DFT results

Task: estimate the HSE06+D3 result for cubic germane (I-43m) (1 GPa).
Answer: calculated band gap 7.60 eV

Q: What does HSE06 hybrid DFT give for monoclinic LaCe2Sn3Bi6 (C2/m) (+1% uniaxial strain parallel to [010])?
A: The calculated band gap is 0.00 eV.

Task: estimate the r2SCAN meta-GGA result for tetragonal Sr2RhPtSi2 (P-4m2).
Answer: calculated band gap 0.00 eV

Q: What does HSE06 hybrid DFT give for K2SCl4Br2 (I4/mmm)?
A: The calculated band gap is 2.46 eV.

Task: estimate the HSE06 hybrid DFT result for trigonal Hf2NiCu3AlGa (P3m1) (7.5 GPa).
Answer: calculated band gap 0.00 eV

Task: estimate the HSE06 hybrid DFT result for α-titanium aluminum carbide 312 ((11-20) plane strained biaxially by -3%).
Answer: calculated band gap 0.00 eV
Experimentally, unstrained Ti3AlC2 (MAX phase, P63/mmc) has a band gap of 0 eV (a metal, no gap).

Task: estimate the B1WC result for CB4Cl6O (R3m) (at 1.5 GPa).
Answer: calculated band gap 5.28 eV

Task: estimate the rVV10 result for C6H9FO4 (P212121) (at 4 GPa).
Answer: calculated band gap 3.92 eV

Task: estimate the M05-2X result for triclinic C14H30Cl2N4O8 (P1) (4 GPa).
Answer: calculated band gap 8.98 eV

Q: What does GGA-PBEsol give for LiAgAlInS4 (I-4)?
A: The calculated band gap is 1.82 eV.

Q: What does HSE06+D3(BJ) give for monoclinic C6H3F3 (C2/c)?
A: The calculated band gap is 5.55 eV.

Task: estimate the B3PW91 result for C10H8 (P21/c) (at 0.5 GPa).
Answer: calculated band gap 4.22 eV
In experiments on C10H8 (P21/c) at ambient pressure, the band gap is 5.0 eV (lower end of the quoted range of measured gaps).